Simulation summary

At the SevenNet-0 (machine-learned potential) level, Na1 P5 Y1 Zn6 (I4mm) shows a formation enthalpy of -0.4 eV/atom.

At the DFT-PBEsol level, Li (Im-3m) shows a volume per atom of 20 Å^3/atom. In the lab, it shows a volume of 21.63 Å³/atom (293 K, diffraction).

At the DFT-PBEsol level, a sheet of Pb2SSe (remark: doubtful) shows an electron affinity (EA) of 3.1 eV.

At the DFT (LDA) level, Ag1 I4 Sc1 (P2/m) shows a harmonic average of the effective mass of holes over crystal directions of 0.526 m0, a Hill-averaged shear modulus G<sub>H</sub> of 9.01 GPa, a Young's modulus (Voigt–Reuss–Hill average) of 23.34 GPa and a Poisson's ratio ν<sub>H</sub> in the Hill approximation of 0.295.

According to DFT (LDA), ordered Ta<sub>0.5</sub>Nb<sub>0.5</sub>N (P-6m2) (+4.5% strain along [11-20], no Poisson relaxation) has a DOS within ~0.2 eV of E<sub>F</sub> of 0.081 states/eV per atom and a σ (uniaxial, tension positive) of 25.74 GPa.

At the MACE-MPA-0 (machine-learned potential) level, Ag1 Cu1 Zr4 (C2/m) (+2.25% equibiaxial strain in (010), other strain components zero) shows a strain energy of 14.51 meV atom⁻¹ and an average in-plane stress (tensile positive) of 4.787 GPa.

At the AM05 level, Sr2CaTi3O9 (P4/mmm) (at 3 GPa) shows a calculated band-gap energy of 1.8 eV.

At the DFT-r2SCAN level, Cr1 Mo3 N4 (P-3m1) (under uniaxial strain of -1.6% in the [1-100] direction) shows a volume per atom of 9 Å^3/atom.

According to MACE-MPA-0 (machine-learned potential), P2 Zr1 (Pnma) (under uniaxial strain of +1% in the [010] direction) has a volume per atom of 16 Å^3/atom. Experiment gives unstrained P2 Zr1 (Pnma) a volume of 16.69 Å³/atom (diffraction).

At the DFT-PBE level, SrGeSe3 (R32) shows a crystallographic density D<sub>x</sub> of 4.621 g cm⁻³, a mean distance to the closest neighbouring atom of 2.713 Å, a unit-cell parameter a of 7.417 Å, a unit cell dimension c of 17.98 Å and an average nearest-neighbor distance at the 2-coordinate Se site of 2.665 Å.

At the WC level, ordered Sc<sub>0.8</sub>Al<sub>0.2</sub>N (R-3m) (+2.4% (0001) biaxial strain) (remark: doubtful: the gap is so narrow that the bands may be crossed or inverted) shows a calculated band-gap energy of 0.0 eV.

At the revTPSS level, C2 Hf1 N6 Nb7 (Pmm2) (at 10 GPa) shows a DOS within ~0.4 eV of E<sub>F</sub> of 0.422 states/eV per atom.

At the DFT-PBE level, ordered Ge<sub>2.5</sub>Si<sub>0.5</sub>N<sub>4</sub> (Pm) (under uniaxial strain of -2% in the [001] direction) shows an electron effective mass of 0.28 m0.

At the DFT-PBE level, Cd1 Ge1 Zn1 (P-6m2) (at 8 GPa) shows a DOS within ~0.2 eV of E<sub>F</sub> of 0.376 states/eV per atom.

At the rVV10 level, NbW2MoS8 (P-6m2) (remark: doubtful) shows a DOS within ~0.4 eV of E<sub>F</sub> of 0.188 states/eV per atom.

At the DFT-PBEsol level, HfTi3Si4 (Pmmm) (+4.5% biaxial strain in the (001) plane, other dimensions held) shows a DOS within ~0.2 eV of E<sub>F</sub> of 0.612 states/eV per atom, a strain energy of 48.48 meV atom⁻¹ and an average in-plane stress (tensile positive) of 10.71 GPa.

At the DFT (LDA) level, hcp La (P6<sub>3</sub>/mmc) (-0.8% (0001) biaxial strain) (remark: without LO-TO splitting) shows a maximum zone-center phonon frequency (no LO-TO splitting) of 86 1/cm.

At the HSE06@PBE level, monoclinic KO<sub>3</sub>Cl shows a calculated band-gap energy of 7.2 eV. In the lab, it shows a band gap of 8.0 eV (reflection and photoemission yield spectra).

At the MS2 level, Ti3MoSi2C6 (C2) shows a DOS within ~0.4 eV of E<sub>F</sub> of 0.429 states/eV per atom.

At the HSE06@PBE level, Al1 H4 Li1 (P-43m) (+1.5% equibiaxial strain in (110), other strain components zero) shows a calculated band-gap energy of 5.0 eV.

According to DFT-PBE, a two-dimensional crystal of Bi2 Mg1 Se4 has a calculated band-gap energy of 1.0 eV.

At the DFT-r2SCAN level, ordered Ta<sub>0.5</sub>Nb<sub>0.5</sub>C (P-6m2) (remark: doubtful: it includes the strain energy of another functional's geometry) shows a formation enthalpy of -0.6 eV/atom.

According to PBE+D3, Bi1 Hg1 O2 (P6<sub>3</sub>/mmc) (remark: doubtful: it includes the strain energy of another functional's geometry) has a formation enthalpy of -0.7 eV/atom.

According to r²SCAN+rVV10, Cu2 Mg1 O4 Zn1 (Pmmm) has a DOS within ~0.2 eV of E<sub>F</sub> of 0.366 states/eV per atom.

At the PBE+D3(BJ) level, Mo1 Se8 Ta1 W2 (P3m1) (at 4 GPa) shows a DOS within ~0.4 eV of E<sub>F</sub> of 0.204 states/eV per atom.

According to DFT-r2SCAN, Al1 Cu1 Ru1 W1 (Pmmm) has a unit-cell parameter a of 2.969 Å, a unit cell dimension b of 4.316 Å, a unit cell dimension c of 4.355 Å, a crystallographic density D<sub>x</sub> of 11.17 g cm⁻³, a mean distance to the closest neighbouring atom of 2.619 Å and a shortest Al nearest-neighbour distance of 2.619 Å.

According to MACE-MPA-0 (machine-learned potential), Ge1 O8 Si2 Sn1 (Imm2) has a formation enthalpy of -2.2 eV/atom.

According to PET-OMAD-S (machine-learned potential), cubic BaSnO<sub>3</sub> (Pm-3m) (+2.4% (110) biaxial strain) has a volume per atom of 15 Å^3/atom. As measured, unstrained BaSnO3 (Pm-3m) has a volume of 13.87 Å³/atom (diffraction).

According to DFT-PBE, NiPt2 (Fm-3m) has a volume per atom of 16 Å^3/atom.

According to r²SCAN+SOC, cristobalite-type GeO<sub>2</sub> (P4<sub>1</sub>2<sub>1</sub>2) has a bulk elastic modulus of 21 GPa. In the lab, GeO2 (tetragonal, P42/mnm) shows a bulk modulus of 259 GPa.

According to DFT-r2SCAN, Ag2 Ge1 Ni1 (P3m1) (at 5 GPa) (remark: doubtful: the k-mesh, or the interpolation on it, may be too coarse) has a DOS within ~0.2 eV of E<sub>F</sub> of 0.316 states/eV per atom and an average Fermi velocity of 6.191 10⁵ m/s.

According to CHGNet 0.3.0 (machine-learned potential), a sheet of NbMoTe4 (+4% biaxial strain in its plane) has a strain energy of 7.058 meV atom⁻¹ and an average in-plane stress σ<sub>2D</sub> (+ tensile, − compressive) of 0.310 N/m.